[PBEsol] IrPtRuNb (P4mm) (remark: without LO-TO splitting): maximum zone-center phonon frequency (no LO-TO splitting) = 230 1/cm
[r2SCAN] rhombohedral GeTe, at 1 GPa: average volume per atom = 27.1 Å³ per atom [expt.: GeTe (Fm-3m) at ambient pressure: volume 27.16 Å³/atom (diffraction)]